Calculated properties

formula	symmetry	case	expt.	functional	remark	ω$_{max}$(Γ) [cm^-1]
TaNbSe$_{3}$	P2$_{1}$/m	-	-	PET-OMAD-S (machine-learned potential)	without LO-TO splitting	300
In4TeSe2S	P3m1	-	-	MACE-MPA-0+D3(BJ) (machine-learned potential)	without LO-TO splitting	257
Sc$_{5}$InN$_{6}$	P2/m	+1% uniaxial deformation along [010]	-	MACE-MPA-0 (machine-learned potential)	without LO-TO splitting	621
PbSnAs$_{2}$	R3m	-	-	PET-OMAD-S+D3(BJ) (machine-learned potential)	without LO-TO splitting	242
ordered Ge$_{0.25}$Si$_{0.75}$	Fmm2	-1.5% uniaxial deformation along [001]	Ge0.25Si0.75 (diamond-type random alloy, Fd-3m): highest zone-centre phonon = 502 cm⁻¹ (film, 300 K, Raman scattering)	SevenNet-l3i5 (machine-learned potential)	without LO-TO splitting	431
double perovskite cesium silver indium bromide	-	-	-	GGA-PBE	without LO-TO splitting	157
InAl$_{2}$NP$_{2}$	P3m1	-	-	PET-MAD-S 1.6+D3(BJ) (machine-learned potential)	without LO-TO splitting	559
fluorite titanium dioxide	Fm$\bar{3}$m	-	TiO2 (rutile, P42/mnm): highest zone-centre phonon = 826 cm⁻¹ (Raman)	PET-MAD-S 1.6 (machine-learned potential)	without LO-TO splitting	588
manganese(II,III) oxide (Mn$_{3}$O$_{4}$)	Fd$\bar{3}$m	-	Mn3O4 (tetragonal spinel, I41/amd): highest zone-centre phonon = 660 cm⁻¹ (single crystal, 300 K, Raman scattering)	CHGNet 0.3.0 (machine-learned potential)	without LO-TO splitting	459
In$_{3}$AsSb$_{2}$	I$\bar{4}$m2	biaxial ε$_{∥}$ = +2.25%, (001) plane	-	PET-MAD-S 1.6 (machine-learned potential)	without LO-TO splitting	190
lead zirconate (PbZrO$_{3}$)	P4mm	(001) in-plane biaxial strain of +1.5%, no out-of-plane cell relaxation	-	GGA-PBEsol	without LO-TO splitting	529
CsY2CuS4	Cmcm	-	-	GGA-PBEsol	without LO-TO splitting	327
Ta2VN3	P-6	-	-	PET-OMAD-S (machine-learned potential)	without LO-TO splitting	702
ordered SrZr$_{0.5}$Ti$_{0.5}$O$_{3}$	P4mm	-	-	DFT-LDA	without LO-TO splitting	807
ordered GaP$_{0.6}$As$_{0.4}$	Imm2	-	-	GGA-PBEsol	without LO-TO splitting	376
Cu$_{3}$In$_{2}$AlO$_{6}$	P$\bar{3}$m1	-	-	SevenNet-l3i5 (machine-learned potential)	without LO-TO splitting	719
wurtzite InSb	P63mc	-	InSb (F-43m): highest zone-centre phonon = 179.5 cm⁻¹ (300 K, THz-TDS and far-FTIR reflectivity)	DFT-LDA	without LO-TO splitting	181
ordered In$_{0.5}$Ga$_{0.5}$Sb	P3m1	-	-	GGA-PBE	without LO-TO splitting	212
Al$_{2}$TaPO$_{8}$	P2	-	-	PET-OMAD-S (machine-learned potential)	without LO-TO splitting	884
Mo$_{2}$Pt	R32	-	-	MACE-MPA-0 (machine-learned potential)	without LO-TO splitting	132
GaAl2As2Sb	P3m1	-	-	PET-OMAD-S (machine-learned potential)	without LO-TO splitting	354
LuAP (LuAlO$_{3}$)	R3c	-	-	GGA-PBE	without LO-TO splitting	715
NaLaSn2S6	P4/mmm	-	-	PET-OMat-S (machine-learned potential)	without LO-TO splitting	330
Pb$_{2}$TiSnO$_{6}$	P4/mmm	-	-	SevenNet-l3i5+D3(BJ) (machine-learned potential)	without LO-TO splitting	733
Si3Ge5	Pmm2	+1.5% biaxial strain in the (100) plane, other dimensions held	-	PET-OMat-S (machine-learned potential)	without LO-TO splitting	428
WO3	P4/nmm	-	-	GGA-PBEsol	without LO-TO splitting	1035
Pd$_{5}$AlI$_{2}$	-	2D slab, uniaxial ΔL/L$_{0}$ = -0.75% along the in-plane direction orthogonal to a shortest lattice vector	-	MACE-MPA-0 (machine-learned potential)	without LO-TO splitting	244
GaAlBN3	P3m1	at 5 GPa	-	PET-MAD-S 1.6 (machine-learned potential)	without LO-TO splitting	1133
aluminum antimonide (AlSb)	-	2D slab, uniaxial ΔL/L$_{0}$ = +1.5% along the in-plane direction orthogonal to a shortest lattice vector	-	GGA-PBEsol	without LO-TO splitting	314
InScSTe$_{2}$	-	2D slab, +2% in-plane biaxial strain	-	PET-OMat-S (machine-learned potential)	without LO-TO splitting	250
Ga2AlSbAs2	Imm2	-	-	GGA-PBEsol	without LO-TO splitting	355
Al$_{4}$P$_{2}$BiSb	Pmm2	-	-	GGA-PBEsol	without LO-TO splitting	378